First-principles data

formula; space group; system; method; volume [A^3/atom]; experiment
ordered Pt2CuIn0.5Ga0.5; I4/mmm; -; DFT-PBEsol; 14.6; -
C26H10N4; P-1; at 2 GPa; r²SCAN+D3(BJ); 9.6; C26H10N4 (P-1) at ambient pressure: volume = 12.45 Å³/atom (100 K, diffraction)
MoNi5; P-62m; -; EAM (force field); 11.6; -
SbNO; I212121; -; DFT (LDA); 19.3; -
Nb6Pt7; R-3m; -; PET-OMat-S (machine-learned potential); 17.0; -
PtTaS2Te2; P3m1; -; rev-vdW-DF2; 22.8; -
CdI2-type hafnium(IV) selenide; -; -1.5% uniaxial strain along [0001]; rev-vdW-DF2; 24.5; -
Ga5Al2As4Bi3; R3m; -; DFT-PBEsol; 26.4; -